Calculated properties

niobium iron antimonide (NbFeSb) [No. 216]; DFT-r2SCAN; bulk elastic modulus: 180 GPa
Ag1 H4 O4 Sb1 [No. 10]; MACE-MPA-0+D3(BJ) (machine-learned potential); GH: 14.60 GPa; modulus of elasticity (Hill average): 39.33 GPa; ν_VRH: 0.347
Mo2 N6 Nb1 Zr3 [No. 8], -1% isotropic strain within the (010) plane; DFT-r2SCAN; computed VBM–CBM gap: 0.00 eV
ordered W0.5Mo0.5N [No. 58]; DFT-PBE (remark: doubtful: the cells may differ in a second way, such as a distortion that only some of them made, so their differences needn't come from the stated change); cell volume per atom: 10.1 Å³/atom
Ag1 Au1 H5 Li3 [No. 44]; PBE+D3(BJ); heat of formation: -0.15 eV per atom
AlAsO4 [I-4]; DFT-PBE; static εr: 4.3
Hf1 Nb3 [No. 10]; DFT-PBE; computed VBM–CBM gap: 0.00 eV
Ag1 Cu5 Sn2 [No. 6], +0.8% uniaxial deformation along [001]; DFT (LDA); cell volume per atom: 14.2 Å³/atom
barium aluminum tantalate (Ba2AlTaO6) [No. 225]; DFT-PBEsol; cell volume per atom: 12.5 Å³/atom
ordered W0.25Mo0.75O3 [No. 6], +0.75% isotropic strain within the (001) plane; rev-vdW-DF2; directionally averaged hole effective mass (harmonic mean): 1.851 m0; total energy per atom referenced to zero strain: 1.071 meV atom⁻¹; average in-plane normal stress (+ tensile, − compressive): 1.878 GPa
Zn6TeS2Se3 [C2]; PBE0@PBE; computed VBM–CBM gap: 3.10 eV
Al1 As2 Ga3 Sb2 [No. 8]; DFT-PBEsol; heat of formation: -0.21 eV per atom
Bi4 Ca2 Fe1 Mo1 [No. 115], external pressure of 1.5 GPa; DFT-PBE; volumetric change: -2.973 %
B2 La3 Ni13 [No. 191]; DFT-PBE; maximum local spin moment: 0.210 μB
CsCl-type caesium bromide [No. 221]; PBE+D3(BJ); ν_VRH: 0.251; vL (polycrystal): 2.443 km s⁻¹; aggregate shear-wave velocity VS: 1.410 km s⁻¹; θD^el: 136.3 K; vs experiment: Poisson's ratio 0.27 (isotropic value compiled from measured elastic data), longitudinal speed of sound 2.491 km/s (CsCl type, single crystal, 286 K, Hill average of single-crystal constants, ultrasonic pulse), transverse speed of sound 1.413 km/s (CsCl type, single crystal, 286 K, Hill average of single-crystal constants, ultrasonic pulse), Debye temperature 145 K (single crystal)
ordered Sc0.5Ga0.5N [No. 166], +1% (10-10) biaxial strain, out-of-plane dimension fixed; GW (G₀W₀@PBE); computed VBM–CBM gap: 2.57 eV
La3Sc2InN6 [P3m1]; PET-OMat-S+D3(BJ) (machine-learned potential); lowest optical phonon frequency at Γ (imaginary shown as negative): -85.14 1/cm
SiC [P3m1]; RPBE; directionally averaged hole effective mass (harmonic mean): 0.571 m0; vs experiment: SiC (alpha, wurtzite, P63mc): hole mass 1 m_e (300 K)
delta-WN [P-6m2]; CHGNet 0.3.0 (machine-learned potential); bulk elastic modulus: 340 GPa; vs experiment: bulk modulus 383 GPa
B2 N1 Sb1 [No. 156]; DFT (LDA); heat of formation: 0.61 eV per atom
Cl6 Na1 Rb2 Sb1 [No. 225], lattice fixed to that of Rb2CuSbCl6; HSEsol; computed minimum direct energy gap: 4.035 eV
C1 N2 Nb1 W2 [No. 156], external pressure of 4 GPa; LAK; DOS within ~0.4 eV of EF: 0.497 states/eV per atom
Ge1 Hf1 O7 Y2 [No. 8]; LAK (remark: doubtful: it includes the strain energy of another functional's geometry); heat of formation: -3.40 eV per atom
Co2 Ir1 Ni1 [No. 123]; MACE-MPA-0 (machine-learned potential); C44: 155.2 GPa; ν_VRH: 0.265; vL (polycrystal): 5.623 km s⁻¹; aggregate shear-wave velocity VS: 3.180 km s⁻¹; θD^el: 458.9 K
Hf2ZrNbN4 [Cmmm]; PET-OMAD-S (machine-learned potential); bulk elastic modulus: 258 GPa
Re1 S2 Te2 Zr1 [No. 187], external pressure of 2 GPa; r2SCAN+rVV10; computed VBM–CBM gap: 0.00 eV
β-trisilicon tetranitride [No. 176], +0.5% isotropic strain within the (10-10) plane; DFT-PBEsol; c-axis lattice parameter: 2.934 Å; mass per unit volume: 3.132 g cm⁻³; mean nearest-neighbour distance: 1.744 Å; d_min(Si–first shell): 1.739 Å; distance from silicon to the furthest atom in its first coordination sphere: 1.751 Å; ε⊥ (normal to the (10-10) plane): -0.380 %; vs experiment: unstrained Si3N4 (β, P63/m): density 3.19 g/cm³ (x-ray diffraction); unstrained Si3N4 (β, hexagonal, P63/m): a = 7.607, c = 2.909 Å
Be1 Cd2 Se4 Zn1 [No. 6], +1.5% isotropic strain within the (100) plane; DFT-PBE; electron effective mass: 0.11 m0
Li6CSe [P-6m2], at 12 GPa; SCAN; computed VBM–CBM gap: 0.00 eV
ordered Sn0.125Ge0.875 [No. 160], +1.5% isotropic strain within the (0001) plane; MACE-MPA-0 (machine-learned potential); total energy per atom referenced to zero strain: 4.657 meV atom⁻¹; average in-plane normal stress (+ tensile, − compressive): 1.920 GPa
WMoTe4 [P-6m2]; PET-OMAD-S (machine-learned potential) (remark: doubtful: it includes the strain energy of another functional's geometry); heat of formation: -0.15 eV per atom
Ge1 Ni1 Pt1 Si1 [No. 26]; MACE-MPA-0 (machine-learned potential); cell volume per atom: 14.5 Å³/atom